Simulation summary

[HSE06] MoWS2Se2 (P3m1): calculated largest gap near E_F = 1.071 eV, calculated gap between the highest occupied and lowest unoccupied levels = 1.071 eV [expt.: MoWS2Se2 (alloy, P63/mmc): optical gap = 1.74 eV (nanostructure, UV-Vis absorbance)]
[PBEsol] AlIn5N6 (R3), neutral In vacancy (site 1 of 3), 24-atom cell: average nearest-neighbor outward relaxation at the defect site = 0.295 Å, largest host-atom relaxation distance = 0.338 Å
[PBE] ZrNbO4 (P4/mmm) (remark: doubtful): density of states within about 0.4 eV of the Fermi energy = 0.547 states/eV per atom
[PBE+D3(BJ)] CdPbTe2 (R3m), two-dimensional crystal, 1 layer: cleavage energy = 0.33 J m-2
[RPBE] Co2C (001) surface (Pnnm), 5.7 Å film: density of states within about 0.2 eV of the Fermi energy = 1.481 states/eV per atom
[PBE+D3] ordered Ga0.5Al0.5N (Cm), neutral Ga vacancy (site 3 of 3), 36-atom cell: net spin magnetic moment per cell = 3 Bohr magnetons, maximum atom-resolved spin moment = 0.634 Bohr magnetons
[MACE-MPA-0 (machine-learned potential)] MoWTaN3 (R3), neutral Mo vacancy, 24-atom cell, from the pure elements: E_f = 0.21 eV
[LDA] ZnMnSe2 (11-20) surface (P3m1), 4.0 Å film: maximum atom-resolved spin moment = 4.739 Bohr magnetons
[LAK] ordered Sn0.125Si0.375Ge0.5 (P3m1), neutral Ge vacancy (site 4 of 4), 32-atom cell: density of states within about 0.4 eV of the Fermi energy = 0.177 states/eV per atom
[rVV10] Sc2Ge2Se3S2 (P-3m1): ρ_calc = 4.293 g cm⁻³, nearest-neighbor distance averaged over all atoms = 2.715 Å, lattice parameter along the a axis = 3.894 Å, unit-cell edge length c = 15.80 Å, mean nearest-neighbour (NN) distance of selenium for a coordination number of 3 = 2.695 Å, mean nearest-neighbour (NN) distance of sulfur for a coordination number of 3 = 2.774 Å
[PBE] MgAu, (110) film, about 9 Å thick, with Cd for the outermost Mg: vacuum work function = 4.46 eV
[r2SCAN+D3(BJ)-ATM] Mo3Ti3C2P4 (P-3m1), neutral P antisite on the C site, 48-atom cell: density of states within about 0.4 eV of the Fermi energy = 0.407 states/eV per atom
[PBEsol] Cs3Rb3Cl3I2Br (Cmm2): B_0 = 16 GPa
[PBEsol] ordered Mg0.25Cd0.75O (Pm): formation energy = -1.42 eV per atom
[r2SCAN+rVV10] CdI2-type PtSe2: density of states within about 0.2 eV of the Fermi energy = 0.198 states/eV per atom, ⟨v_F⟩ = 4.578 10⁵ m/s
[MS2] SnZrMn2O6 (R3) (remark: not the ground state): magnetization M = 1.00 μB/atom
[MACE-MPA-0+D3(BJ) (machine-learned potential)] SnS2 (I4_1/amd), In at the Sn position, 1 in 8: energy of substitution = 0.30 eV
[PBEsol] ordered Hf0.5Zr0.5Mo2 (F-43m), vanadium at the Zr position, 1 in 4: energy of substitution = 1.57 eV
[PW91] NiPdFeMn (110) surface (P4mm), 7.6 Å film (remark: doubtful: it includes the strain energy of another functional's geometry): E_surf = 1.78 J m-2
[r2SCAN] Ta8B3C (P422): mean atomic volume = 13.4 Å3/atom
[rev-vdW-DF2] 2H-MoTe2, two-dimensional crystal, 3 layers: nearest-neighbor distance averaged over all atoms = 2.729 Å, height difference Δz between the highest and lowest atoms = 17.80 Å, avg. interlayer spacing = 7.089 Å
[PBEsol] Hg2AsI (R3m), (11-20) surface, 9.0 Å film: E_surf = 0.10 J m-2
[PBEsol] GeSiN2O (010) surface (Cc), 8.5 Å film: nearest-neighbor distance averaged over all atoms = 1.685 Å, slab thickness between the outermost nuclei = 7.137 Å, shortest interatomic distance = 1.620 Å
[HSE06@PBE] PbCdSe2 (P3m1), neutral Cd-on-Pb antisite (site 2 of 2), 32-atom cell: calculated largest gap near E_F = 1.407 eV, calculated gap between the highest occupied and lowest unoccupied levels = 1.407 eV